With GGA-PBEsol, we obtain for In4AlGaN6 (Pm) a formation energy of -0.28 eV per atom.
With HSE12s, we obtain for Ge5SSe2Te2 (Cm, no. 8) a volume of 24.7 Å³ per atom.
With mBEEF, we obtain for α-tin (+1% biaxial strain in the (110) plane) a density of states within about 0.2 eV of the Fermi level of 0.053 states/eV per atom, an energy relative to the unstrained cell of 1.485 meV/atom and a mean in-plane stress, positive in tension of 0.656 GPa.
Calculations on PbCd2ZnSe4 (Pm, no. 6) (+2.4% biaxial strain in the (001) plane) with HSE06 yield a theoretical band gap of 1.00 eV.
With r²SCAN, we obtain for Li2TlPO4 (I-42m) (-1.5% uniaxial strain along [100]) (remark: without LO-TO splitting) a highest zone-center phonon frequency of 985 cm⁻¹.
Calculations on white phosphorus (P-1, no. 2) with rVV10 (remark: without LO-TO splitting) yield a highest zone-center phonon frequency of 581 cm⁻¹. Experiment gives P (orthorhombic A17 black phosphorus, Cmce) a highest zone-centre phonon of 467 cm⁻¹ (Raman).
With GGA-PBEsol, we obtain for VZn7 (Fm-3m, no. 225) a resistivity at 300 K of 12.3 μΩ cm.
Calculations on indium monoselenide (C2/m, no. 12) (+1.5% biaxial strain in the (100) plane, other dimensions held) with HSE06+D3 yield a lowest optical phonon at the zone centre (negative if imaginary) of 67.72 cm⁻¹.